PET-OMat-S (machine-learned potential) predicts that NiRuSi2Ti [I-4m2, No. 119] has a K0 of 175 GPa.
DFT-PBEsol predicts that rock-salt AlP [Fm-3m] has a K0 of 109 GPa. Experiment gives AlP (F-43m) a bulk modulus of 95 GPa.
SevenNet-l3i5 (machine-learned potential) predicts that N2SSn2 [Immm, No. 71] has a K0 of 99 GPa.
DFT-PBE predicts that hexagonal diamond Si [P63/mmc] has a K0 of 88 GPa. In experiments on Si (Fd-3m), the bulk modulus is 98 GPa (isothermal).
DFT-r2SCAN gives CdPb2Se3 [P-3m1, No. 164] a K0 of 59 GPa.
DFT (LDA) predicts that SeSnTe [P3m1, No. 156] has a K0 of 63 GPa.
PBE+D3(BJ) predicts that Rb [Fm-3m] has a K0 of 3 GPa. Experiment gives Rb (phase not stated) a bulk modulus of 2.6 GPa (single crystal, 80 K, derived from single-crystal elastic constants).
MACE-MPA-0 (machine-learned potential) predicts that GeO6SnTi2 [P4/mmm, No. 123] has a K0 of 169 GPa.
MACE-MPA-0 (machine-learned potential) gives Si2CO6 [C2] a K0 of 90 GPa.
EAM (force field) gives Cu2NiPt [R-3m, No. 166] a K0 of 153 GPa.
PET-MAD-S 1.6+D3(BJ) (machine-learned potential) gives InN4Sc2Y [Cmme, No. 67] a K0 of 185 GPa.
DFT-PBE gives C2HfW [P4/mmm, No. 123] (lattice parameters set to HfNbC2 values) a K0 of 244 GPa.
MACE-MPA-0 (machine-learned potential) gives Al2HfMgO6 [P4/mmm, No. 123] a K0 of 199 GPa.
DFT-PBEsol gives wurtzite mercury selenide a K0 of 51 GPa. In the lab, HgSe (F-43m) shows a bulk modulus of 53.8 GPa.
PBE+D3(BJ) gives Bi2Sb2S3Te3 [C2/m] a K0 of 34 GPa.
DFT-PBEsol gives Ga4SbAs3 [P-43m] a K0 of 62 GPa.
PET-OMat-S (machine-learned potential) predicts that m-hafnia has a K0 of 208 GPa. Experimentally, it has a bulk modulus of 195 GPa (X-ray diffraction under pressure).
EAM (force field) predicts that CuAl3 [Pm-3m] has a K0 of 184 GPa.
PBE+D4 gives Na2S [P63/mmc] a K0 of 30 GPa. Measurements on Na2S (antifluorite, Fm-3m) find a bulk modulus of 49.4 GPa (isothermal, literature value used as model input).
DFT-PBE predicts that GeHfO6Sr2 [Fm-3m, No. 225] has a K0 of 170 GPa.
DFT-PBEsol gives In4PAs2Sb [P3m1] a K0 of 53 GPa.
DFT-PBEsol predicts that Zn4S3Te [P3m1] has a K0 of 68 GPa.
PET-OMAD-S+D3(BJ) (machine-learned potential) gives wurtzite aluminum nitride [P63mc, No. 186] a K0 of 202 GPa. In the lab, AlN (P63mc) shows a bulk modulus of 210 GPa (wurtzite, 300 K).
MACE-MPA-0 (machine-learned potential) predicts that PtPdIr2Si4 [Pm] has a K0 of 194 GPa.